When FeAl (space group Pm-3m) is calculated with DFT (PBE), the atomic volume is 12 Å³ per atom. Measurements on it find a volume of 12.32 Å³/atom (diffraction). When HgMg₅S₄Se₂ (space group Cm, #8) is calculated with PET-OMAD-S (machine-learned potential), the atomic volume is 24 Å³ per atom. When BiSbSeTe₂ (space group R3m, #160) is calculated with PBE+D3(BJ), the atomic volume is 31 Å³ per atom. When perovskite KZnF₃ (space group Pm3̄m, #221) is calculated with DFT (PBEsol), the atomic volume is 13 Å³ per atom. Measurements on KZnF3 (Pm-3m) find a volume of 13.29 Å³/atom (diffraction). When Sc2O3 (space group R-3c) is calculated with rigid-ion Morse (force field), the atomic volume is 12 Å³ per atom. In experiments on Sc2O3 (Ia-3), the volume is 11.92 Å³/atom (diffraction). When rutile HfO₂ (space group P4₂/mnm, #136) is calculated with DFT (PBEsol), the atomic volume is 12 Å³ per atom. When HfO2 (P21/c) is measured, the volume is 11.53 Å³/atom (diffraction). We ran SevenNet-0 (machine-learned potential) on Pb₃SSe₂ (space group Immm, #71) and found that its atomic volume is 29 Å³ per atom. When zinc-blende HgTe is calculated with DFT (PBEsol), the atomic volume is 35 Å³ per atom. When it is measured, the volume is 33.85 Å³/atom (diffraction). When Li4GeS4 (space group Cmcm) is calculated with vdW-DF, the atomic volume is 20 Å³ per atom. Experimentally, Li4GeS4 (Pnma) has a volume of 18.59 Å³/atom (diffraction). We ran r2SCAN meta-GGA on ordered Si₀.₃₇₅Ge₀.₆₂₅ (space group P4̄3m, #215) and found that its atomic volume is 22 Å³ per atom. We ran DFT (PBEsol) on LiAg2NbS4 (space group P-42m) and found that its atomic volume is 26 Å³ per atom. We ran PET-OMAD-S (machine-learned potential) on Hf2ZrIn3C6 (space group P2/m) and found that its atomic volume is 13 Å³ per atom. We ran Stillinger-Weber (force field) on Zn₆SSe₅ (space group Cm, #8) and found that its atomic volume is 22 Å³ per atom. When AgAu (space group P6₃/mmc, #194) is calculated with DFT (PBE), the atomic volume is 18 Å³ per atom. When TiSiO₄ (space group P2/c, #13) is calculated with SevenNet-0+D3(BJ) (machine-learned potential), the atomic volume is 10 Å³ per atom. When InAl2GaO6 (space group R3) is calculated with DFT (PBE), the atomic volume is 10 Å³ per atom. We ran DFT (PBEsol) on Y₂O₃ (space group Pbcn, #60) and found that its atomic volume is 14 Å³ per atom. When Y2O3 (Ia-3) is measured, the volume is 14.89 Å³/atom (diffraction). When hcp Rh (space group P6₃/mmc, #194) is calculated with revPBE, the atomic volume is 14 Å³ per atom. As measured, Rh (Fm-3m) has a volume of 13.75 Å³/atom (diffraction). We ran rev-vdW-DF2 on ordered W₀.₅Mo₀.₅O₃ (space group Pm, #6) and found that its atomic volume is 13 Å³ per atom. We ran MACE-MPA-0+D3(BJ) (machine-learned potential) on B1 SrTe and found that its atomic volume is 36 Å³ per atom. When TaWSi₄ (space group C2/m, #12) is calculated with DFT (PBEsol), the atomic volume is 14 Å³ per atom. When orthorhombic tridymite (SiO₂) (space group C222₁, #20) is calculated with non-SCC DFTB (tight binding), the atomic volume is 14 Å³ per atom. As measured, it has a volume of 15.08 Å³/atom (diffraction). When LaSi₂ (space group Fddd, #70) is calculated with MACE-MPA-0 (machine-learned potential), the atomic volume is 21 Å³ per atom. When palmierite-type Ba3Nb2O8 (space group R-3m) is calculated with DFT (PBEsol), the atomic volume is 17 Å³ per atom. Experimentally, it has a volume of 17.29 Å³/atom (diffraction). When zinc-blende GaP (space group F4̄3m, #216) is calculated with PET-MAD-S 1.6 (machine-learned potential), the atomic volume is 20 Å³ per atom. In experiments on it, the volume is 20.24 Å³/atom (diffraction). When HfSn₃S₈ (space group P3̄m1, #164) is calculated with rVV10, the atomic volume is 24 Å³ per atom. We ran DFT (PBE) on face-centered cubic Ir and found that its atomic volume is 14 Å³ per atom. Experiment gives it a volume of 14.15 Å³/atom (diffraction). When ordered In₀.₆Al₀.₄Sb (space group Imm2, #44) is calculated with DFT (PBE), the atomic volume is 34 Å³ per atom. We ran PET-MAD-S 1.6 (machine-learned potential) on EuGe2-type CaSi₂ and found that its atomic volume is 21 Å³ per atom. Experimentally, it has a volume of 22.25 Å³/atom (diffraction). When α-Pb₃SO₆ is calculated with rev-vdW-DF2, the atomic volume is 17 Å³ per atom. When Pb3SO6 (P21/m) is measured, the volume is 16.23 Å³/atom (diffraction). We ran rigid-ion Morse (force field) on ordered Sn₀.₅Ge₀.₂₅Si₀.₂₅O₂ (space group Pm, #6) and found that its atomic volume is 10 Å³ per atom. When SnSi₂O₆ (space group C2/c, #15) is calculated with DFT (PBE), the atomic volume is 13 Å³ per atom.